## MnPdNi2 (C2/m)
PBEsol+DMFT results
calculated band gap: 0.00 eV

## Rb2TlInBr4 (P2/m)
GW (G0W0 from r2SCAN) results
calculated smallest direct gap: 4.632 eV

## CaSnS2 (P4/nmm), relaxed from P21/m
DFT (LDA) results
volume: 22.8 Å³ per atom

## TiCu2 (P6/mmm)
DFT (r2SCAN) results
lattice constant a: 4.220 Å
lattice constant c: 2.525 Å
density: 7.461 g/cm³
mean distance to the nearest neighbour: 2.466 Å
shortest distance from Cu to another atom: 2.436 Å

## CdIn2GeSbAs3 (Cm), -1.5% uniaxial strain parallel to [010]
DFT (r2SCAN) results
lowest optical phonon at the zone centre (negative if imaginary): 45.13 cm⁻¹

## L12-ordered Fe3Pt
MACE-MPA-0 (machine-learned potential) results
remark: without LO-TO splitting
highest zone-center phonon frequency: 211 cm⁻¹

## Y2ZnGeO6 (R-3)
MS1 results
calculated smallest direct gap: 4.043 eV

## Ta5Fe (Cmmm)
hybrid DFT (HSE06) results
calculated band gap: 0.00 eV

## ordered Ga0.25Al0.75N (C2/m), (001) plane strained biaxially by -3%
DFT-PBEsol results
lowest optical phonon at the zone centre (negative if imaginary): 224.0 cm⁻¹
mean lattice thermal conductivity at 300 K with a single isotope of each element: 31.47 W/(m K)

## AgNi7 (P4/mmm), same cell size and shape as AgCu7
rVV10+SOC results
net magnetic moment: 0.51 μB per atom

## GaAl2P2Sb (I-4m2), +3% biaxial strain in the (001) plane
MS2 results
energy relative to the unstrained cell: 14.51 meV/atom
mean in-plane stress, positive in tension: 3.176 GPa

## MgCdAl4O8 (F-43m)
r2SCAN+D3(BJ) results
volume: 9.9 Å³ per atom

## In2LuAlS6 (R3)
DFT (r2SCAN) results
mean electron effective mass: 0.26 electron masses

## Sr2Zn2In2GaPb3 (C2)
DFT (r2SCAN) results
formation energy: -0.31 eV per atom

## MgHfCoGa (F-43m)
PBEsol+SOC results
density of states within about 0.2 eV of the Fermi level: 0.620 states/eV per atom

## MgHfF6 (Fm-3m)
DFT (r2SCAN) results
density: 4.184 g/cm³
mean distance to the nearest neighbour: 1.980 Å
lattice constant a: 7.952 Å
mean distance from the Mg site to its 6 nearest neighbours: 1.977 Å
measured: a = 7.916 Å (single crystal, 301 K, single-crystal X-ray diffraction)

## Mg2CdSn2Te5 (R3m), on the lattice of Mg2CdZn2Te5
DFT (r2SCAN) results
lowest optical phonon at the zone centre (negative if imaginary): -39.94 cm⁻¹

## K2MgGeCl6 (R-3)
hybrid DFT (HSE06) results
volume: 26.4 Å³ per atom

## MgZnSi2P4 (I-4), same cell size and shape as CdZnSi2P4
DD-r2SCANH+SOC results
calculated smallest direct gap: 2.224 eV

## ordered Ba0.25Ca0.75Ge2 (R32), -1.5% uniaxial strain parallel to [0001]
HISS results
energy relative to the unstrained cell: 1.656 meV/atom
uniaxial stress, positive in tension: -1.422 GPa

## Hf3TiC2N2 (Cmmm)
DFT-PBEsol results
elastic Debye temperature: 605.4 K

## Ca2Sc3GaTe8 (Pm)
DFT-PBEsol results
calculated band gap: 0.64 eV

## zircon-type lutetium orthovanadate (I4_1/amd)
DFT (r2SCAN) results
formation energy: -3.28 eV per atom

## OsSi2 (P4/mmm)
SevenNet-l3i5 (machine-learned potential) results
lowest optical phonon at the zone centre (negative if imaginary): 180.0 cm⁻¹

## CaAu4Sb2 (R-3m)
mBEEF results
density of states within about 0.2 eV of the Fermi level: 0.278 states/eV per atom

## ordered Ge0.25Si0.75O2 (Cmmm)
hybrid DFT (HSE06) results
calculated band gap: 6.13 eV

## CGe9Si2 (P3m1)
PET-MAD-S 1.6 (machine-learned potential) results
formation energy: 0.24 eV per atom

## zinc blende ZnTe, shear strain of +4.5% between the [001] and [110] directions
PBEsol+U results
remark: without LO-TO splitting
highest zone-center phonon frequency: 185 cm⁻¹
measured: unstrained ZnTe (zinc blende, F-43m): highest zone-centre phonon 177 cm⁻¹ (single crystal, 300 K, off-resonance Raman)

## BaSr2Mg (P4mm), same cell size and shape as BaSr2Zn
DFT (r2SCAN) results
mean distance to the nearest neighbour: 3.697 Å
mean distance from the Mg site to its 8 nearest neighbours: 3.586 Å

## Ca2LaNbO6 (R3), (0001) plane strained biaxially by +2%
HSE06+BSE results
remark: doubtful
binding energy of the lowest direct exciton: 1.152 eV
energy of the lowest bright exciton: 4.568 eV
refractive index at 589 nm with excitons: 2.145

## BiSb3O2Se4 (Cm)
r2SCAN+D3(BJ)-ATM results
remark: doubtful: it includes the strain energy of another functional's geometry
formation energy: -0.57 eV per atom

## MgSc2CSb (P4/mmm)
BEEF-vdW results
remark: without LO-TO splitting
highest zone-center phonon frequency: 577 cm⁻¹